Q: What does r2SCAN meta-GGA give for tetragonal intermetallic SrTi2Ir3 (P4/mmm, No. 123)?
A: The lowest zone-center optical phonon frequency (negative if imaginary) is 63.09 cm-1.

In the lab, unstrained BaZrO3 (Pm-3m) shows a volume of 14.73 Å³/atom (diffraction).
Task: estimate the optB88-vdW result for cubic BZO (uniaxial [001] strain of +1%).
Answer: cell volume per atom 15.2 Å^3/atom

Q: What does r2SCAN meta-GGA give for tetragonal intermetallic Cd3Pt4Li (I4/mmm, No. 139) (remark: without LO-TO splitting)?
A: The highest optical phonon frequency at Γ is 348 cm-1.

Q: What does r2SCAN meta-GGA give for AgCuIn2Se4 (I-4) (+1.5% shear strain between [001] and [100])?
A: The lowest zone-center optical phonon frequency (negative if imaginary) is 38.52 cm-1.